Calculated properties

PtHgPb [Imma] was studied in DFT (LDA), where its calculated density equals 15.66 g/cc, its mean nearest-neighbour distance equals 2.799 Å, its lattice parameter along the a axis equals 5.585 Å, its lattice parameter b equals 6.459 Å, its lattice parameter c equals 7.088 Å and its mean Hg-site bond distance (CN = 4) equals 2.774 Å.
orthorhombic B<sub>6</sub>N<sub>5</sub>Sb [Amm2] was studied in PBE+D3(BJ), where its calculated density equals 3.407 g/cc, its mean nearest-neighbour distance equals 1.508 Å, its lattice parameter along the a axis equals 6.492 Å, its lattice parameter b equals 2.638 Å, its lattice parameter c equals 14.61 Å and its mean Sb-site bond distance (CN = 3) equals 1.970 Å.
Within DFT (LDA), spinel Mg<sub>2</sub>O<sub>4</sub>V (AFM, alternating (001) planes) is found to have a calculated density of 3.884 g/cc and a mean nearest-neighbour distance of 1.872 Å. When Mg2O4V (spinel, Fd-3m) is measured, the density is 3.66 g/cm³ (X-ray density).
orthorhombic magnesium metasilicate perovskite was studied in DFT (LDA), where its calculated density equals 4.169 g/cc, its mean nearest-neighbour distance equals 1.826 Å, its lattice parameter along the a axis equals 4.909 Å, its lattice parameter b equals 6.863 Å, its lattice parameter c equals 4.748 Å and its shortest Mg–X distance (X any atom) equals 2.001 Å. As measured, it has a density of 4.1 g/cm³ (perovskite, 298 K, magnesium end-member) and a = 4.776, b = 4.928, c = 6.897 Å (orthorhombic distorted perovskite, single crystal, 300 K, single-crystal XRD in DAC, on the paper's own axes).
Within rev-vdW-DF2, trigonal Ge<sub>2</sub>S<sub>3</sub>Se [P3m1] is found to have a calculated density of 4.310 g/cc, a mean nearest-neighbour distance of 2.459 Å, a lattice parameter along the a axis of 3.476 Å, a lattice parameter c of 11.80 Å and a mean Ge-site bond distance (CN = 6) of 2.468 Å.
B2 ScRu [Pm-3m] (-1.2% uniaxial strain along [001]) was studied in DFT (PBE), where its calculated density equals 7.376 g/cc, its mean nearest-neighbour distance equals 2.774 Å, its smallest first-neighbour distance of ruthenium equals 2.774 Å, its longest Ru bond length in the first coordination shell equals 2.774 Å and its average Poisson strain equals 0.333 %. In the lab, unstrained ScRu (B2, Pm-3m) shows a density of 7.4 g/cm³.
rhombohedral Hf<sub>2</sub>MgO<sub>6</sub>Zn [R3] was studied in DFT (PBE), where its calculated density equals 7.588 g/cc and its lattice parameter along the a axis equals 5.371 Å.
cubic AsGaMo<sub>6</sub> [Pm-3] was studied in DFT (PBE), where its calculated density equals 9.832 g/cc, its mean nearest-neighbour distance equals 2.550 Å, its lattice parameter along the a axis equals 4.955 Å and its mean As-site bond distance (CN = 12) equals 2.770 Å.
cubic AgLa [Pm-3m] was studied in DFT (PBEsol), where its calculated density equals 7.765 g/cc, its mean nearest-neighbour distance equals 3.248 Å, its lattice parameter along the a axis equals 3.751 Å and its mean La-site bond distance (CN = 8) equals 3.248 Å. As measured, it has a = 3.814 Å (CsCl type, polycrystal, 298 K, X-ray diffraction).
Within r2SCAN+rVV10, tetragonal GeO<sub>2</sub>Sn [P4mm] is found to have a calculated density of 6.047 g/cc and a mean nearest-neighbour distance of 2.110 Å.
monoclinic MnV<sub>2</sub>O<sub>6</sub> (manganese(II) metavanadate) [C2/m] (8 GPa) was studied in DFT (PBE), where its calculated density equals 4.409 g/cc, its mean nearest-neighbour distance equals 1.764 Å, its smallest first-neighbour distance of vanadium equals 1.707 Å, its longest V bond length in the first coordination shell equals 2.109 Å and its volume change equals -22.50 %.
Within rVV10, rhombohedral GeSb<sub>4</sub>Se<sub>8</sub>Sn [R-3m] is found to have a calculated density of 5.632 g/cc, a mean nearest-neighbour distance of 2.893 Å, a lattice parameter along the a axis of 4.141 Å, a lattice parameter c of 78.03 Å and an average distance from the Se site to the atoms in its nearest-neighbour shell of 2.956 Å.